DFT results

With LDA, we obtain for CaOsO₂Se in P4/mmm a near-Fermi-level density of states (DOS, window half-width ≈ 0.2 eV) of 0.397 states/eV per atom. With AM05, we obtain for Sn in Fm-3m a near-Fermi-level density of states (DOS, window half-width ≈ 0.2 eV) of 0.526 states/eV per atom, a mean Fermi speed of 15.30 10⁵ m/s, a polycrystalline shear modulus in the Voigt-Reuss-Hill approximation of 6.42 GPa, a Young's modulus E in the Hill approximation of 18.55 GPa, an elastic stiffness c11 of 56.35 GPa and an elastic stiffness c12 of 55.38 GPa. When Sn (I41/amd) is measured, the Young's modulus is 50 GPa. When Sn (tetragonal, I41/amd) is measured, the shear modulus is 20.4 GPa (polycrystal). Calculations on Ge₂SbGaTe₅ in P3m1 (-0.75% equibiaxial strain in (0001)) with LDA yield a near-Fermi-level density of states (DOS, window half-width ≈ 0.2 eV) of 0.287 states/eV per atom, a strain energy of 0.758 meV per atom and a ⟨σ∥⟩ (tension positive) of -0.555 GPa. With r2SCAN+rVV10, we obtain for PdTaNbSe₆ in Cm a near-Fermi-level density of states (DOS, window half-width ≈ 0.2 eV) of 0.140 states/eV per atom. Calculations on Ta₂CoCu in P4/mmm with PBEsol yield a near-Fermi-level density of states (DOS, window half-width ≈ 0.2 eV) of 0.911 states/eV per atom and a mean Fermi speed of 4.174 10⁵ m/s. With PBEsol, we obtain for NbZrN₂ in P4/mmm (fixed HfZrN₂ cell) (remark: doubtful: the k-mesh, or the interpolation on it, may be too coarse) a near-Fermi-level density of states (DOS, window half-width ≈ 0.2 eV) of 0.470 states/eV per atom and a mean Fermi speed of 7.865 10⁵ m/s. With r2SCAN, we obtain for Ti₂MoN₃ in P-3m1 a near-Fermi-level density of states (DOS, window half-width ≈ 0.2 eV) of 0.492 states/eV per atom. Calculations on Ag₄SrCS in P-6m2 with PBEsol yield a near-Fermi-level density of states (DOS, window half-width ≈ 0.2 eV) of 0.234 states/eV per atom. With PBE, we obtain for B2 NiAl in Pm-3m (+3% shear strain between [110] and [001]) a near-Fermi-level density of states (DOS, window half-width ≈ 0.2 eV) of 0.416 states/eV per atom, a mean Fermi speed of 7.267 10⁵ m/s, a strain energy of 4.014 meV per atom and a shear stress of 3.638 GPa. Calculations on NiAs-type chromium monoantimonide in P6₃/mmc with PBE yield a near-Fermi-level density of states (DOS, window half-width ≈ 0.2 eV) of 0.579 states/eV per atom, a mean Fermi speed of 4.545 10⁵ m/s, a spin polarization near EF of 25.14 % and a maximum site-projected spin moment of 2.644 μ_B. As measured, it has an ordered moment of 2.7 μB (hexagonal, for Cr, neutron diffraction). With rev-vdW-DF2, we obtain for GeIn₂STe₃ in R3m a near-Fermi-level density of states (DOS, window half-width ≈ 0.2 eV) of 0.239 states/eV per atom. With PBEsol, we obtain for ordered TiSi₀.₅Ge₀.₅ in Pmmm a near-Fermi-level density of states (DOS, window half-width ≈ 0.2 eV) of 0.586 states/eV per atom and a mean Fermi speed of 3.827 10⁵ m/s. Calculations on ordered Sn₀.₅Ge₀.₅Pb₂ in P3m1 (under 1 GPa pressure) with PBE+D3(BJ) yield a near-Fermi-level density of states (DOS, window half-width ≈ 0.2 eV) of 0.212 states/eV per atom. With PBE, we obtain for a 2D slab of Ca₂FeO₃Cl (under an in-plane biaxial strain of -2%) a near-Fermi-level density of states (DOS, window half-width ≈ 0.2 eV) of 0.433 states/eV per atom, a spin polarization near EF of -74.10 %, a maximum site-projected spin moment of 3.356 μ_B and an average in-plane stress (tensile positive) of -5.945 N/m. With PBE+U, we obtain for ZnGa₂PbO₆ in P-6m2 (remark: doubtful) a near-Fermi-level density of states (DOS, window half-width ≈ 0.2 eV) of 0.135 states/eV per atom. With PBEsol, we obtain for V₂WHf₂C₅ in R-3m a near-Fermi-level density of states (DOS, window half-width ≈ 0.2 eV) of 0.322 states/eV per atom.